| crystal | space group | case | functional | atomic volume [Å³/atom] | experiment |
|---|---|---|---|---|---|
| RuCo6 | Cmcm | - | PET-OMat-S (machine-learned potential) | 12 | - |
| ordered Ge1.5Si1.5N4 | Pm | biaxial ε_∥ = -1%, (001) plane | PET-MAD-S 1.6+D3(BJ) (machine-learned potential) | 11 | - |
| rhombohedral lanthanum gallate | - | biaxial ε_∥ = +1.5%, (0001) plane | MACE-MPA-0 (machine-learned potential) | 12 | unstrained LaGaO3 (R-3c): volume 11.91 Å³/atom (diffraction) |
| Co3Pt2Mn | P4/mmm | - | PET-OMat-S (machine-learned potential) | 13 | - |